Calculated properties

Ga3B3N4As2 in P3m1 by r2SCAN meta-GGA => D(E) averaged from about 0.4 eV below to about 0.4 eV above EF 0.251 states/eV per atom
ZrRh in Pm-3m by PET-MAD-S 1.6 (machine-learned potential) => atomic volume 18 A^3/atom; vs observed: volume = 17.24 Å³/atom (diffraction)
Sb2S3 in C2/m by revPBE+D3(BJ) => atomic volume 22 A^3/atom; vs observed: Sb2S3 (Pnma): volume = 24.41 Å³/atom (diffraction)
ScPbPCl2 in P-6m2 by DFT-LDA (remark: without LO-TO splitting) => maximum zone-center phonon frequency (no LO-TO splitting) 419 cm^-1
rutile MnF2 in P42/mnm by r2SCANh => calculated bandgap energy 4.3 eV; vs observed: band gap = 9.0 eV (rutile)
PdCo3 in R-3m by EAM (force field) => atomic volume 12 A^3/atom
YScGa2N4 in Cm by GGA-PBE => conduction-band effective mass 0.18 m_e
RhF3 in R-3c by HSE06@PBE => calculated minimum vertical band gap 2.676 eV
GeSb2Se4 in I-4m2, at 1 GPa by r2SCAN+SOC => atomic volume 26 A^3/atom
CdTeMoO6 in P-421m, (001) in-plane biaxial strain of +1.2% by PBE+D3(BJ) => strain perpendicular to the (001) plane -0.853 %
cubic perovskite CsSrF3 by GGA-PBE => lowest zone-center optical phonon frequency (negative if imaginary) 32.59 cm^-1, one-third of the trace of the high-frequency dielectric tensor 2.200, directionally averaged long-wavelength refractive index 1.483, optical anisotropy Δn (ne − no) 0.000
PdCuAuSn in Pmm2 by GGA-PBEsol => atomic volume 16 A^3/atom